First-principles data

In the lab, GaTe (C2/m) shows a volume of 29.94 Å³/atom (diffraction). Within DFT-HSE06, rocksalt GaTe is found to have a cell volume per atom of 25.1 Å3/atom. Within DFT-HSE06, Cu2NbVO6 (space group R3) is found to have a cell volume per atom of 11.0 Å3/atom. Within DFT-HSE06, Nb4AlC2 (space group R-3m) is found to have a cell volume per atom of 14.3 Å3/atom. Pb2SeTe (space group P4/mmm) was studied in DFT-HSE06, where its cell volume per atom equals 32.1 Å3/atom. SrCaN4 (space group C2) (P = 6 GPa) was studied in DFT-r2SCAN, where its cell volume per atom equals 13.1 Å3/atom. Within DFT-PBEsol, V2Pt3 (space group Immm) (+3% (100) biaxial strain) is found to have a cell volume per atom of 14.7 Å3/atom. Measurements on BN (F-43m) at ambient pressure find a volume of 5.91 Å³/atom (diffraction). r-BN (space group R3m) (at 4.5 GPa) was studied in BEEF-vdW, where its cell volume per atom equals 8.4 Å3/atom. When C10H10AuN2S8 (P-1) is measured, the volume is 13.30 Å³/atom (150 K, diffraction). Within optB88-vdW, C10H10AuN2S8 (space group P-1) is found to have a cell volume per atom of 13.3 Å3/atom. Within PET-OMat-S (machine-learned potential), NaYbO2 (space group R-3m) is found to have a cell volume per atom of 13.5 Å3/atom. ZrTa2Fe3 (space group P4/mmm) (+2.4% (001) biaxial strain) was studied in PET-OMat-S (machine-learned potential), where its cell volume per atom equals 15.2 Å3/atom. SrAg2AuGa4 (space group I4/mmm) (uniaxial strain ε = +2.4% along [001]) was studied in DFT-PBEsol, where its cell volume per atom equals 20.5 Å3/atom. When C5H5Cl3Ti (P21/m) at ambient pressure is measured, the volume is 14.71 Å³/atom (296 K, diffraction). C5H5Cl3Ti (space group P2_1/m) (P = 1.5 GPa) was studied in PET-OMAD-S+D3(BJ) (machine-learned potential), where its cell volume per atom equals 11.9 Å3/atom.